Calculated properties

Crystal & Space group & experiment & Functional & Volume per atom [Å^3/atom] \\
\hline
Al2 Co1 Mn1 & P4/mmm & - & SevenNet-l3i5 (machine-learned potential) & 12.3 \\
rocksalt hafnium(III) nitride & Fm-3m & volume 11.53 Å³/atom (diffraction) & DFT-PBEsol & 11.4 \\
LiF (lithium fluoride) & Fm-3m & volume 8.17 Å³/atom (diffraction) & PBE+D3 & 8.1 \\
Co1 Mo1 Si1 & Pnma & - & MACE-MPA-0 (machine-learned potential) & 12.3 \\
rocksalt sodium hydride & - & volume 14.53 Å³/atom (diffraction) & PET-MAD-S 1.6 (machine-learned potential) & 13.7 \\
rocksalt scandium monobismuthide & - & - & DFT-PBEsol & 26.2 \\
TiTe$_{2}$ (titanium(IV) telluride) & C2/m & TiTe2 (P-3m1): volume 26.76 Å³/atom (diffraction) & PBE+D3(BJ) & 25.1 \\
Ge1 O4 Ti1 & Cmmm & - & SevenNet-0 (machine-learned potential) & 10.3 \\
Si4 Ta1 Zr1 & F222 & - & DFT-PBEsol & 15.2 \\
CuInSe$_{2}$ (copper indium selenide) & P3m1 & CuInSe2 (I-42d): volume 24.29 Å³/atom (diffraction) & DFT-PBEsol & 24.0 \\
Cd4 S1 Se3 & Cm & - & DFT-PBEsol & 27.2 \\
ZrTiSi2 & Pmc21 & - & DFT-PBEsol & 16.0 \\
Ag1 Co1 Ge2 & Pmc2$_{1}$ & - & DFT-PBE & 16.2 \\
Mg4 Ni3 & C2/m & - & PET-OMat-S (machine-learned potential) & 16.3 \\
Lu1 O3 Y1 & R32 & - & DFT-PBE & 14.4 \\
Cd1 O12 Se4 Zn3 & P-1 & - & SevenNet-0 (machine-learned potential) & 12.6 \\